| Compound | Space group | Case | Functional | Remark | Result | measured |
|---|---|---|---|---|---|---|
| GeSe2 | I-42d | - | DFT-PBEsol | - | average volume per atom 26.8 Å³/atom | - |
| Nb2AlGa | C2/c | - | DFT (LDA) | - | theoretical band gap E_g 0.00 eV | - |
| ZrAlFe₂Ir₂Ga₂ | P4̄m2 | - | DFT-PBEsol | - | formation energy per atom -0.52 eV per atom | - |
| Hg₅Se₃Te₂ | Imm2 | 4 GPa | DFT-PBEsol | - | average volume per atom 28.9 Å³/atom | - |
| Pd₃TeSe₅ | R3 | at the lattice parameters of Pt₃TeSe₅ | rev-vdW-DF2 | - | mean density of states in a window of roughly ±0.2 eV centred on E_F 0.439 states/eV per atom | - |
| Cs3AgGe4 | Pmmn | - | r2SCAN+D3(BJ) | - | theoretical band gap E_g 1.15 eV | - |
| CdPb₄Se₅ | I4/mmm | under biaxial strain of +2% in the (110) plane | DFT-r2SCAN | - | directionally averaged hole effective mass (harmonic mean) 0.235 m₀; E_strained − E_unstrained 7.810 meV/atom; avg. in-plane stress (+ = tension) 2.012 GPa | - |
| NaAg₂TlSe₂ | P3̄m1 | - | DFT-HSE06 | - | theoretical min. direct gap 0.717 eV | - |
| Mg₃CdO₄ | R3̄m | - | DFT-PBEsol | - | theoretical min. direct gap 2.226 eV | - |
| LaF3 | Pmmn | - | DFT-HSE06 | - | theoretical band gap E_g 9.25 eV | LaF3 (P-3c1): band gap = 9.7 eV |
| TiNb₃C₄ | Pmm2 | at the lattice parameters of TiNb₃B₄ | DFT-PBEsol | - | mean density of states in a window of roughly ±0.2 eV centred on E_F 0.449 states/eV per atom | - |
| Ag3InAl2Se6 | I-4 | at 6 GPa | DFT-r2SCAN | - | directionally averaged hole effective mass (harmonic mean) 0.470 m₀ | - |
| β-tungsten diphosphide | - | +1.2% [100]/[001] shear strain | vdW-DF-cx | - | mean density of states in a window of roughly ±0.2 eV centred on E_F 0.177 states/eV per atom | - |
| MnPdSb₄ | P2/m | magnetic configuration: parallel | DFT (LDA) | - | mean density of states in a window of roughly ±0.4 eV centred on E_F 0.518 states/eV per atom; maximum local spin moment 0.003 Bohr magnetons | - |
| YAuSTe | R3̄m | - | r2SCAN+rVV10 | - | average volume per atom 26.6 Å³/atom | - |
| MgCd2Te3 | C222 | C222 order with 13% unlike pairs | DFT-HSE06 | doubtful: it includes the strain energy of another functional's geometry | total energy with respect to the C2-ordered phase -0.246 meV/atom | - |
| Ca₂SiTe₄ | Imma | Imma-type order, 62% pairs of dissimilar atoms | DFT (LDA) | doubtful: it includes the strain energy of another functional's geometry | formation energy per atom -0.66 eV per atom | - |
| GaBSi₄Sb₂ | I4̄ | - | PET-MAD-S 1.6 (machine-learned potential) | - | B_0 80 GPa | - |
| Au₂CuSb | P4/mmm | - | WC | doubtful: it includes the strain energy of another functional's geometry | formation energy per atom 0.06 eV per atom | - |
| InGa₃As₃Sb | P3m1 | - | SOGGA | without LO-TO splitting | highest-frequency Γ mode without LO–TO splitting 258 cm⁻¹ | - |
| C₇H₃ClN₂O₂ | P1̄ | 3 GPa | r2SCAN+D3(BJ) | - | unit cell dimension a 6.805 Å; unit-cell edge length b 6.873 Å; lattice constant c 7.477 Å; theoretical density 1.936 g cm⁻³; average nearest-neighbor distance ⟨d_NN⟩ 1.220 Å; shortest bond length from N to its first coordination sphere 1.155 Å | C7H3ClN2O2 (P-1): a = 7.226, b = 7.761, c = 7.797 Å (single crystal, 294 K, single-crystal X-ray diffraction, on the paper's own axes) |
| Ti₂P₂O₉ | P2₁/c | - | DFT-r2SCAN | - | theoretical band gap E_g 3.51 eV | - |
| AgPtCuAl₅ | P4mm | uniaxial [001] strain of +0.75% | DFT-HSE06 | - | theoretical band gap E_g 0.00 eV | - |
| CrZn₁₂ | Im3̄ | - | mBEEF | not the ground state | magnetic moment 0.28 μB per atom | - |